Formula & Space group & Case & Method & Remark & Result & expt. \\
\hline
RbCdSb & P4/nmm & +1.2% biaxial strain in the (001) plane & r²SCAN & - & lattice constant a 4.990 Å; lattice constant c 8.443 Å; density 5.048 g/cm³; mean distance to the nearest neighbour 3.241 Å; shortest distance from Cd to its first shell of neighbours 2.997 Å; longest distance from Cd to its first shell of neighbours 2.997 Å & unstrained RbCdSb (P4/nmm): a = 4.823 Å (single crystal, 100 K, single-crystal X-ray diffraction) \\
InSbS4 & Cmmm & at 4 GPa & GGA-PBEsol & - & computed band gap 0.00 eV & - \\
VNi$_3$Te$_8$ & - & nanosheet, +2.25% biaxial strain in its plane & r²SCAN & - & magnetic moment 0.15 μB/atom & - \\
orthorhombic Sr$_2$ZrTiO$_6$ & Amm2 & - & rigid-ion Morse (force field) & doubtful; without LO-TO splitting & highest zone-center phonon 963 cm-1 & - \\
orthorhombic CdGe$_2$CuO$_4$ & Pmm2 & at 6 GPa & PBE+D3(BJ) & - & volume 11.8 Å³/atom & - \\
TiHfSi4 & F222 & on the lattice of TiTaSi4 & PW91 & - & density of states within about 0.2 eV of the Fermi level 0.333 states/eV per atom & - \\
monoclinic Ba$_3$Al$_2$TiO$_8$ & Cm & -0.5% biaxial strain in the (001) plane & r²SCAN & - & computed smallest direct gap 2.787 eV & - \\
monoclinic In$_3$AlGa$_2$S$_3$Se$_3$ & Cm & - & HSE06 & - & computed band gap 1.68 eV & - \\
GaAl2PAs2 & I-4m2 & +1% biaxial strain in the (001) plane & GW (G0W0 from PBE) & - & computed smallest direct gap 1.949 eV & - \\
monoclinic Mg$_5$ZnO$_6$ & P2/m & -3.6% uniaxial strain along [001] & rigid-ion Morse (force field) & - & volume 9.3 Å³/atom & - \\
C & - & nanosheet, +2.4% biaxial strain in its plane & SevenNet-0 (machine-learned potential) & - & lowest optical phonon at the zone centre (negative if imaginary) 850.2 cm⁻¹ & - \\
trigonal Sr$_3$Nb$_2$SnO$_9$ & P-3m1 & - & SevenNet-l3i5 (machine-learned potential) & without LO-TO splitting & highest zone-center phonon 717 cm-1 & - \\
hexagonal Co$_6$ZrSiGe$_5$ & P6mm & +1.5% biaxial strain in the (0001) plane & GGA-PBEsol & doubtful: the average over energy may be far from the value at the Fermi level itself, and can even change the other way & density of states within about 0.4 eV of the Fermi level 0.716 states/eV per atom & - \\
orthorhombic LiGe & Immm & - & AM05 & - & volume 19.6 Å³/atom & LiGe (I41/a): volume 17.23 Å³/atom (293 K, diffraction) \\
orthorhombic CrZn$_2$Te$_3$ & Imm2 & at 3 GPa & GGA-PBE & - & magnetic moment 0.67 μB/atom & - \\
hexagonal TaWSe$_4$ & P-6m2 & +1% biaxial strain in the (0001) plane & PBE+D3(BJ) & - & volume 20.8 Å³/atom & - \\
orthorhombic In$_4$PAs$_3$ & Cmm2 & +3.6% biaxial strain in the (100) plane & GFN1-xTB (tight binding) & - & volume 28.7 Å³/atom & - \\
monoclinic Ge$_2$Si$_5$ & Cm & at 2 GPa & GFN1-xTB (tight binding) & - & volume 22.1 Å³/atom & - \\
hexagonal HfZrN$_2$ & P-6m2 & +1.6% biaxial strain in the (0001) plane & PET-OMAD-S (machine-learned potential) & - & energy relative to the unstrained cell 9.595 meV/atom; mean in-plane stress, positive in tension 8.233 GPa & - \\
W2ReO9 & Cmmm & - & AM05 & doubtful: it includes the strain energy of another functional's geometry & formation energy -1.93 eV/atom & - \\
rhombohedral Hf$_8$O$_{13}$ & R-3 & +1.6% biaxial strain in the (10-10) plane, other dimensions held & GGA-PBE & - & computed band gap 0.87 eV & - \\
rhombohedral Pb$_7$S$_4$Se$_3$ & R-3m & R-3m order with 43% unlike pairs & GGA-PBE & - & volume 28.3 Å³/atom & - \\
MoTe$_2$ & - & nanosheet, +3% biaxial strain in its plane & GGA-PBE & - & work function 4.67 eV & - \\
rhombohedral Si$_2$O$_3$H$_2$ & R-3 & - & r2SCAN+D3(BJ) & - & volume 11.9 Å³/atom & volume 12.79 Å³/atom (100 K, diffraction) \\
ceria (CeO$_2$) & - & +2% biaxial strain in the (111) plane, other dimensions held & GGA-PBEsol & without LO-TO splitting & highest zone-center phonon 409 cm-1 & unstrained CeO2 (fluorite, Fm-3m): highest zone-centre phonon 465 cm⁻¹ \\
polarite (BiPd) & - & +1.5% uniaxial strain along [100] & RPBE & - & density of states within about 0.4 eV of the Fermi level 0.470 states/eV per atom & - \\
L11 PtCu & R-3m & - & PW91 & doubtful & density of states within about 0.2 eV of the Fermi level 0.409 states/eV per atom & - \\
PtCoNiSi6 & #156 & - & SevenNet-0 (machine-learned potential) & - & bulk modulus 163 GPa & - \\
rhombohedral ScBi$_2$FeO$_6$ & R3 & +0.75% uniaxial strain along [0001] & GGA-PBE & not the ground state & largest spin moment on one atom 4.138 μB & - \\
tetragonal WS$_3$ & P-42$_1$m & - & HSEsol & - & computed band gap 1.76 eV & - \\
hexagonal Bi$_2$GaInSe$_6$ & P-6m2 & - & MACE-MPA-0 (machine-learned potential) & - & lowest optical phonon at the zone centre (negative if imaginary) -55.97 cm⁻¹ & - \\
NiPt & Pm-3m & - & r²SCAN & - & volume 12.9 Å³/atom & - \\